DFT results

Q: What does GGA-PBE give for PbSnO2Se in I4mm?
A: The ΔHf is -0.79 eV per atom.

Task: estimate the DFT-LDA result for IrPtGe2 in Pmc2_1 (remark: doubtful: it includes the strain energy of another functional's geometry).
Answer: ΔHf -0.45 eV per atom

Task: estimate the GGA-PBEsol result for copper(I) gallium oxide in R3m.
Answer: ΔHf -1.12 eV per atom

Q: What does WC give for Pd2Ni2GeSi3 in Pm (remark: doubtful: it includes the strain energy of another functional's geometry)?
A: The ΔHf is -0.51 eV per atom.

Task: estimate the PET-OMAD-S (machine-learned potential) result for nevskite (bismuth monoselenide) (remark: doubtful: it includes the strain energy of another functional's geometry).
Answer: ΔHf -0.32 eV per atom
In the lab, it shows a formation enthalpy of -48.1 kJ/mol, or -0.249 eV/atom (298.15 K, direct synthesis calorimetry).

Task: estimate the r²SCAN result for potassium germanium triiodide in R3m.
Answer: ΔHf -0.97 eV per atom

Q: What does GGA-PBEsol give for Al2NP in R-3m?
A: The ΔHf is -0.52 eV per atom.

Q: What does SCAN give for diantimony triselenide in C2/m (remark: doubtful: it includes the strain energy of another functional's geometry)?
A: The ΔHf is -0.19 eV per atom.
Experiment gives Sb2Se3 (Pnma) a formation enthalpy of -128 kJ/mol (at 298.15 K, by direct synthesis calorimetry).

Q: What does r²SCAN give for TaWMoP3 in P-6m2 (P-6m2 ordered phase, 14% dissimilar pairs)?
A: The ΔHf is -0.70 eV per atom.

Task: estimate the r²SCAN result for BaSrHf2O6 in Pmm2 (remark: doubtful: it includes the strain energy of another functional's geometry).
Answer: ΔHf -3.63 eV per atom

Task: estimate the DFT-LDA result for Ga5BP6 in Cm (remark: doubtful: it includes the strain energy of another functional's geometry).
Answer: ΔHf -0.35 eV per atom

Q: What does rev-vdW-DF2 give for ZrTiCl6 in P-31m?
A: The ΔHf is -1.88 eV per atom.

Q: What does r2SCAN+D3(BJ) give for Ge3Sn in P3m1?
A: The ΔHf is 0.06 eV per atom.

Q: What does PET-OMat-S (machine-learned potential) give for CdAl4As4S in R3m?
A: The ΔHf is -0.53 eV per atom.

Task: estimate the SevenNet-0 (machine-learned potential) result for SnZr2GeO8 in Pmm2.
Answer: ΔHf -2.34 eV per atom

Q: What does RPBE give for Zr3PtS8 in R-3m (remark: doubtful: it includes the strain energy of another functional's geometry)?
A: The ΔHf is -1.12 eV per atom.